optB88-vdW gives Ga3P2As (I-4m2) (-3% biaxial strain in the (001) plane, other dimensions held) a calculated electronic band gap of 1.36 eV. DFT-LDA gives W2IrCo (Pmmm) a volume per atom of 13.6 A^3/atom. HSE06 hybrid DFT gives Hf2VMo2 (R-3m) (+3.6% axial strain in the [11-20] direction) (remark: without LO-TO splitting) a top zone-centre optical mode of 235 1/cm. r2SCAN meta-GGA predicts that AgLaO2 (R-3m) has an ε(0) of 11.5. MS-B86bl predicts that MgPd5Te (P4/mmm) has a volume per atom of 16.8 A^3/atom. DFT (PBEsol) gives ordered Cd0.2Mg0.8S0.4Te0.6 (Cm) (remark: doubtful) a hole effective mass (harmonic mean over directions) of 0.637 mₑ. r2SCAN meta-GGA gives hafnium oxide (Pmn21) (strained +3.38% in shear between [100] and [010]) (remark: without LO-TO splitting) a top zone-centre optical mode of 692 1/cm. In the lab, unstrained HfO2 (P21/c) shows a highest zone-centre phonon of 773 cm⁻¹ (Raman scattering). MACE-MPA-0 (machine-learned potential) gives Cd2ScPd2 (C2/m) (remark: doubtful; without LO-TO splitting) a top zone-centre optical mode of 178 1/cm. WC gives Zr5Zn (P4/mmm) a density of states N(E) averaged over approximately EF ± 0.2 eV of 1.325 states/eV per atom. DFT (PBEsol) predicts that Cd6STe5 (P-3m1) has an enthalpy of formation of -0.29 eV per atom. r2SCAN meta-GGA predicts that A15 V3Au ((110)-plane biaxial strain: +1.6%, cell clamped out of plane) (remark: without LO-TO splitting) has a top zone-centre optical mode of 231 1/cm. vdW-DF3-opt2 gives NaLiZnGeSe4 (Pc) (remark: doubtful: it includes the strain energy of another functional's geometry) an enthalpy of formation of -0.75 eV per atom. TM gives AgHgAlTe3 (Cm) (remark: doubtful: it includes the strain energy of another functional's geometry) an enthalpy of formation of -0.15 eV per atom. r2SCAN meta-GGA predicts that scandium oxysulfide (P-3m1) (-1.5% axial strain in the [0001] direction) has an a-axis lattice constant of 3.556 Å, a lattice parameter c of 6.174 Å, a crystallographic density Dx of 3.782 g/cm³, a ⟨dNN⟩ of 2.235 Å, a shortest bond length from Sc to its first coordination sphere of 2.118 Å and a maximum first-shell bond length around scandium of 2.126 Å. r2SCAN meta-GGA gives germanium disulfide (Fdd2) (+1.6% axial strain in the [010] direction) (remark: without LO-TO splitting) a top zone-centre optical mode of 433 1/cm. DFT (PBEsol) predicts that GaAlP2 (P-4m2) (at 1.5 GPa) has a volume per atom of 20.0 A^3/atom. PET-OMAD-S (machine-learned potential) predicts that InGa2Al2Sb5 (Imm2) has a bulk elastic modulus of 48 GPa. DFT (PBEsol) predicts that ordered Mg0.4Zn0.6O (I-4m2) has a Debye temperature (elastic) of 444.5 K. PET-OMAD-S (machine-learned potential) predicts that Y3AgZn2 (P-3m1) (remark: without LO-TO splitting) has a top zone-centre optical mode of 148 1/cm. HSE06 hybrid DFT predicts that Ga4Al2P3As3 (P-4m2) (+1.5% axial strain in the [100] direction) has a calculated electronic band gap of 1.92 eV. PET-MAD-S 1.6 (machine-learned potential) gives V2MoAl (Ama2) a volume per atom of 14.2 A^3/atom. MACE-MPA-0 (machine-learned potential) predicts that Zn2Ni3As (R-3m) has an enthalpy of formation of -0.17 eV per atom. PET-MAD-S 1.6 (machine-learned potential) gives ordered MgSi0.5Sn0.5 (I4/mmm) a frequency of the lowest Γ-point optical mode (negative values denote imaginary frequencies) of 55.78 1/cm. HSE06 hybrid DFT predicts that Hf2As (I4/mmm) has a calculated electronic band gap of 0.00 eV. DFT-LDA gives BaNiZnF6 (P312) a largest on-site spin moment of 1.662 μB. HSE06 hybrid DFT predicts that Sr2CoZnO2Se2 (P3m1) (-0.5% axial strain in the [11-20] direction) (remark: not the ground state) has a mean strain normal to the load axis of 0.156 %. DFT (PBEsol) predicts that NaIrSe2 (P-3m1) has an elastic stiffness coefficient c13 of 36.74 GPa, an elastic stiffness coefficient c33 of 71.88 GPa, an elastic stiffness coefficient c44 of 24.86 GPa, a Poisson's ratio (Voigt–Reuss–Hill average) of 0.275, a vL (polycrystal) of 3.779 km/s and a transverse sound velocity vt of the polycrystalline aggregate of 2.104 km/s. HSEsol gives Y3AgAuIn (I4/mmm) a calculated electronic band gap of 0.00 eV. rVV10 gives InBr2I (C2/m) an enthalpy of formation of -0.71 eV per atom. r2SCAN meta-GGA gives γ-magnesium orthogermanate (+2% isotropic strain within the (001) plane) a calculated electronic band gap of 3.93 eV. Experiment gives Mg2GeO4 (spinel, Fd-3m) an optical gap of 5.1 eV (film, spectroscopic ellipsometry). PET-OMat-S (machine-learned potential) gives W3IrPt2 (P4/mmm) a frequency of the lowest Γ-point optical mode (negative values denote imaginary frequencies) of 69.82 1/cm. SOGGA predicts that Hf3NbCN3 (Pm-3m) has a frequency of the lowest Γ-point optical mode (negative values denote imaginary frequencies) of 147.8 1/cm.